{"formula": "VSnPtSe6", "sg": "P3m1", "case": "under uniaxial strain of +1.5% in the [11-20] direction, other dimensions fixed", "xc": "rev-vdW-DF2", "net magnetic moment μ [Bohr magnetons per atom]": 0.14}
{"formula": "Ni4SiGe3", "sg": "Pm", "case": "under biaxial strain of -2.4% in the (100) plane", "xc": "LDA", "volume [Å³ per atom]": 12.2}
{"formula": "AlIn3O6", "sg": "R-3", "case": "R3 order with 12% unlike pairs", "xc": "LDA", "volume [Å³ per atom]": 11.4}
{"formula": "KBa2Ta3O9", "sg": "P-3m1", "xc": "MS2", "remark": "doubtful: it includes the strain energy of another functional's geometry", "E_form [eV per atom]": -2.99}
{"formula": "Au3Cu", "sg": "Pm-3m", "xc": "r2SCAN", "⟨v_F⟩ [10⁵ m/s]": 9.648, "Hill shear modulus [GPa]": 30.14, "aggregate Young's modulus Y (VRH) [GPa]": 84.95, "elastic stiffness c11 [GPa]": 181.0, "elastic stiffness c12 [GPa]": 142.9, "elastic stiffness c44 [GPa]": 41.01}
{"formula": "Ca2TiMnO6", "sg": "P4/mmm", "xc": "PBEsol", "remark": "not the ground state", "net magnetic moment μ [Bohr magnetons per atom]": 0.30}
{"formula": "MgPbHfTiO6", "sg": "F-43m", "xc": "PBEsol", "remark": "doubtful", "harmonic mean of the directional hole effective masses [mₑ]": 1.630}
{"formula": "TaNbB2", "sg": "Amm2", "case": "+2% [100] uniaxial strain", "xc": "PBEsol", "computed band gap E_g [eV]": 0.00}
{"formula": "thortveitite-type In2Ge2O7", "sg": "C2/m", "case": "at 6 GPa", "xc": "revPBE", "volume [Å³ per atom]": 13.3, "experiment": "In2Ge2O7 (C2/m) at ambient pressure: volume 12.73 Å³/atom (300 K, diffraction)"}
{"formula": "Ta2CrN3", "sg": "P-62m", "case": "at 3 GPa", "xc": "PBEsol", "lattice parameter a [Å]": 5.042, "c [Å]": 2.868, "theoretical density [g/cm3]": 11.99, "average nearest-neighbor distance [Å]": 1.974, "minimum distance from Cr to its nearest neighbors [Å]": 1.892, "maximum first-shell bond length around chromium [Å]": 1.892}
{"formula": "Sn4S2SeTe", "sg": "Pmm2", "xc": "rev-vdW-DF2", "theoretical density [g/cm3]": 5.749, "average nearest-neighbor distance [Å]": 2.712, "lattice parameter a [Å]": 4.271, "cell length b [Å]": 4.297, "c [Å]": 11.73, "mean radius of the first coordination shell around the tin site [Å]": 2.929}
{"formula": "LiPF4", "sg": "P-43m", "xc": "PBEsol", "remark": "without LO-TO splitting", "top zone-centre optical mode [cm^-1]": 537}
{"formula": "Cu2PbSnSe5", "sg": "P3m1", "xc": "LDA", "computed band gap E_g [eV]": 0.00}
{"formula": "GeSi2O6", "sg": "C2", "case": "under biaxial strain of +3% in the (001) plane", "xc": "PBEsol", "E_strain [meV per atom]": 4.654, "⟨σ_∥⟩ (tension positive) [GPa]": 2.054}
{"formula": "Ga4SbP3", "sg": "P-43m", "case": "on the lattice of Al4SbP3", "xc": "PET-OMAD-S (machine-learned potential)", "bulk modulus B_0 [GPa]": 64}
{"formula": "Ge2CO2", "sg": "I-4m2", "case": "+1% biaxial strain in the (001) plane, other dimensions held", "xc": "LDA", "E_strain [meV per atom]": 2.435, "⟨σ_∥⟩ (tension positive) [GPa]": 3.599}